At the TASK level, Sr4ZnCdBi4 (Cm) (+2.4% biaxial strain in the (001) plane) shows a computed smallest direct gap of 0.732 eV.
According to r²SCAN+rVV10, LiSb3O4Cl2 (Amm2) (+3% biaxial strain in the (100) plane, other dimensions held) has a computed smallest direct gap of 2.884 eV.
At the ωB97X level, rhombohedral FrYSe<sub>2</sub> (#166) (+0.8% uniaxial strain along [11-20]) shows a computed smallest direct gap of 7.117 eV.
At the DFT-HSE06 level, rhombohedral CdSb<sub>2</sub>PbO<sub>6</sub> (#146) shows a computed smallest direct gap of 2.579 eV.
According to HSE06+D3(BJ), orthorhombic BiN<sub>2</sub>F<sub>5</sub> (#71) has a computed smallest direct gap of 4.854 eV.
At the DFT-HSE06 level, BN (F-43m) (-1% uniaxial strain along [001]) shows a computed smallest direct gap of 10.42 eV. Measurements on BN (hexagonal layered, P63/mmc) find a smallest direct gap of 6.36 eV (film, 300 K, photocurrent excitation spectroscopy).
At the DFT-HSE06 level, rhombohedral MoBr<sub>6</sub> (#148) (at 2 GPa) shows a computed smallest direct gap of 0.573 eV.
At the DD-r²SCANH level, orthorhombic MgZn<sub>2</sub>O<sub>3</sub> (#71) shows a computed smallest direct gap of 5.163 eV. Measurements on MgZn2O3 (alloy, P63mc) find a band gap of 3.99 eV (film, optical transmission).
At the DFT-HSE06 level, FeGe2 (P42/mnm) shows a computed smallest direct gap of 1.353 eV and a hole mass (harmonic mean over directions) of 0.203 m_e.
According to DFT-HSE06, tetragonal RbNaLi<sub>2</sub>Te<sub>2</sub> (#99) has a computed smallest direct gap of 2.662 eV.
According to TPSS, tetragonal GaAl<sub>4</sub>N<sub>5</sub> (#87) has a computed smallest direct gap of 4.062 eV.
According to r²SCAN+D3(BJ)+SOC, rhombohedral Cd<sub>2</sub>Zn<sub>2</sub>SSe<sub>3</sub> (#160) has a computed smallest direct gap of 1.013 eV.
According to r²SCAN0, orthorhombic ZnCd<sub>4</sub>SeTe<sub>4</sub> (#44) has a computed smallest direct gap of 2.367 eV.
At the DFT (LDA) level, o-hafnium oxide (#29) (-3% uniaxial strain along [010]) shows a computed smallest direct gap of 4.386 eV. Measurements on unstrained HfO2 (phase not stated) find a smallest direct gap of 5.9 eV.
According to DFT-HSE06, tetragonal InSc<sub>2</sub>N<sub>3</sub> (#119) has a computed smallest direct gap of 3.022 eV.
At the GW (G0W0@r²SCAN) level, Al2ZrO5 (Cmcm) shows a computed smallest direct gap of 7.325 eV.
At the r²SCAN50 level, Cs2F6NaRh (No. 225) (biaxial ε∥ = +1.5%, (001) plane) shows a computed smallest direct gap of 8.850 eV.
At the DFT-HSE06 level, Ba2Sc2O5 (C2/m) (on the lattice of Ba2In2O5) shows a computed smallest direct gap of 5.363 eV.
According to HISS, trigonal Hg<sub>2</sub>PbSSe<sub>2</sub> (#156) has a computed smallest direct gap of 0.932 eV and a hole mass (harmonic mean over directions) of 0.264 m_e.
At the SCAN+rVV10 level, LaAlO3 (Imma) shows a computed smallest direct gap of 4.325 eV. As measured, LaAlO3 (R-3c) has a band gap of 5.6 eV (single crystal, optical measurement).
At the DFT-HSE06 level, AlPO4 (P21) (+2.4% biaxial strain in the (001) plane, other dimensions held) shows a computed smallest direct gap of 7.251 eV, an energy relative to the unstrained cell of 1.772 meV/atom and a mean in-plane stress, positive in tension of 0.769 GPa.
At the DFT-HSE06 level, PNO (Cc) shows a computed smallest direct gap of 7.218 eV.
At the DFT-HSE06 level, AlNbO4 (I-4m2) shows a computed smallest direct gap of 3.208 eV.
At the vdW-DF3-opt2 level, CaCd7O8 (P3m1) shows a computed smallest direct gap of 0.195 eV.
At the DFT (LDA) level, orthorhombic SrCuInS<sub>3</sub> (#63) shows a computed smallest direct gap of 0.445 eV.
At the DFT-HSE06 level, tetragonal BeMgCd<sub>2</sub>Te<sub>4</sub> (#111) (+1.6% biaxial strain in the (001) plane) shows a computed smallest direct gap of 2.318 eV.
At the GW (G0W0@PBE) level, rhombohedral GaAl<sub>3</sub>N<sub>4</sub> (#160) shows a computed smallest direct gap of 4.550 eV. In experiments on Al0.75Ga0.25N (alloy, wurtzite, P63mc), the band gap is 5.25 eV (film, 300 K, deep-UV photoluminescence).
According to sX-LDA, cubic Li<sub>2</sub>PdH<sub>6</sub> (#225) has a computed smallest direct gap of 4.069 eV.
At the DFT-HSE06 level, trigonal MgZnO<sub>2</sub> (#164) shows a computed smallest direct gap of 3.727 eV. Measurements on MgZnO2 (alloy, P63mc) find a band gap of 4.5 eV (film).
At the DFT-r2SCAN level, trigonal Pb<sub>2</sub>HgSSe<sub>2</sub> (#156) shows a computed smallest direct gap of 0.832 eV.
At the DFT-HSE06 level, ZnInAlS4 (I-4) (-3% biaxial strain in the (100) plane) shows a computed smallest direct gap of 3.218 eV, an energy relative to the unstrained cell of 8.785 meV/atom and a mean in-plane stress, positive in tension of -2.129 GPa.
According to DD-r²SCANH, orthorhombic barium zincate (#63) (-1% biaxial strain in the (010) plane) has a computed smallest direct gap of 4.966 eV.